Q: What does PBEsol give for ScMgGe (P6$_{3}$/mmc)?
A: The Debye temperature Θ$_{D}$ from the average sound velocity is 425.4 K.

Task: estimate the PBEsol result for wurtzite ZnS (P6$_{3}$mc) (+1.6% uniaxial strain parallel to [0001]).
Answer: Hill shear modulus 34.18 GPa, E$_{VRH}$ 89.25 GPa, elastic stiffness constant C$_{11}$ 125.2 GPa, elastic stiffness constant C$_{12}$ 58.09 GPa and elastic stiffness constant C$_{13}$ 43.22 GPa
When unstrained ZnS (P63mc) is measured, the shear modulus is 33.3 GPa (single crystal), the Young's modulus is 87.3 GPa (single crystal), the C11 is 122 GPa (single crystal, ultrasonic), the C12 is 66.3 GPa and the C13 is 50.9 GPa.

Task: estimate the r2SCAN result for diamond cubic Sn.
Answer: atomic volume 35 Å³ per atom
Experiment gives it a volume of 34.19 Å³/atom (diffraction).

Q: What does LDA give for CdBeSSe (R3m)?
A: The electron effective mass m* is 0.17 m₀.

Task: estimate the PBE result for Mo (+3% [001]/[110] shear strain) (remark: doubtful).
Answer: energy relative to the unstrained structure 4.824 meV per atom

Q: What does PBE give for LiAg (P-6m2)?
A: The ab-plane ρ × λ is 9.107 10⁻¹⁶ Ω m² and the out-of-plane (c-axis) ρλ product is 11.01 10⁻¹⁶ Ω m².

Q: What does PBEsol give for ZnO (at 8 gigapascals)?
A: The elastic stiffness constant C$_{33}$ is 241.0 GPa, the elastic stiffness constant C$_{44}$ is 29.19 GPa, the VRH Poisson's ratio is 0.416, the longitudinal sound speed in the polycrystalline material is 6.114 km/s, the speed of sound (shear waves, polycrystal) is 2.317 km/s and the Debye temperature Θ$_{D}$ from the average sound velocity is 349.4 K.
In the lab, ZnO (P63mc) at ambient pressure shows a C33 of 210.9 GPa (single crystal, 300 K), a Poisson's ratio of 0.34, a longitudinal speed of sound of 6350 m/s, a transverse speed of sound of 3 km/s and a Debye temperature of 416 K. In the lab, ZnO (hexagonal, P63mc) at ambient pressure shows a C44 of 42.5 GPa (single crystal, 293 K).

Task: estimate the r2SCAN result for GaAlP$_{2}$ (P3m1) (-2% (0001) biaxial strain).
Answer: atomic volume 20 Å³ per atom

Task: estimate the r2SCAN result for BaGaGeH (P3m1).
Answer: theoretical direct gap E$_{g}$,dir 0.504 eV

Q: What does PBEsol give for LiBSiO$_{4}$ (I-4) (biaxially strained by +1.6% in the (001) plane, cell otherwise fixed)?
A: The energy relative to the unstrained structure is 2.463 meV per atom and the average of the two in-plane principal stresses (tension taken as positive) is 3.103 GPa.

Q: What does PBEsol give for ZnCdTe2 (P-4m2)?
A: The atomic volume is 31 Å³ per atom.

Q: What does WC give for α-Zr$_{2}$N$_{2}$S (at 4 gigapascals)?
A: The theoretical band-gap energy is 0.5 eV.
Experimentally, Zr2N2S (P63/mmc) has an optical gap of 2.9 eV (film, nanostructure, 99 nm, ellipsometry).